DFT results

| formula | symmetry | system | method | remark | result | experiment |
|---|---|---|---|---|---|---|
| TaRh₂ | Immm, orthorhombic | - | HSE | - | V/N 15 Å^3/atom | - |
| Mg₃CdHf₄Au₆ | Pm, monoclinic | - | rVV10 | doubtful: the average over energy may be far from the value at the Fermi level itself, and can even change the other way | density of states N(E) averaged over approximately EF ± 0.4 eV 0.647 states/eV per atom | - |
| MgLa2FeO6 | C2/m | at 2 GPa | GGA-PBEsol | - | V/N 11 Å^3/atom | - |
| HfWN2 | P-6 | +1.6% biaxial strain in the (10-10) plane | rev-vdW-DF2 | - | density of states N(E) averaged over approximately EF ± 0.4 eV 0.182 states/eV per atom | - |
| 211 MAX phase Nb₂AlC | - | - | WC | doubtful: it includes the strain energy of another functional's geometry | ΔEf -0.6 eV atom⁻¹ | - |
| C₁₈H₁₂N₂O₂ | C2, monoclinic | at 6 gigapascals | r2SCAN+D3(BJ) | - | unit-cell parameter a 13.93 Å; c-axis length 4.873 Å; density 1.804 g/cm3; average nearest-neighbour interatomic distance 1.157 Å; distance from carbon to the closest atom in its first coordination shell 1.072 Å; longest center-to-vertex distance in the C coordination polyhedron 1.445 Å | - |
| BiSeI | P2₁/m, monoclinic | (100)-plane biaxial strain: -0.5% | rev-vdW-DF2 | - | V/N 36 Å^3/atom | unstrained BiSeI (Pnma): volume = 32.34 Å³/atom (293 K, diffraction) |
| LaCe₂In₂ | Imm2, orthorhombic | - | r²SCAN | - | density of states N(E) averaged over approximately EF ± 0.2 eV 1.102 states/eV per atom; spin polarization near the Fermi level 48.18 %; max. atomic spin moment ms 0.927 μB | - |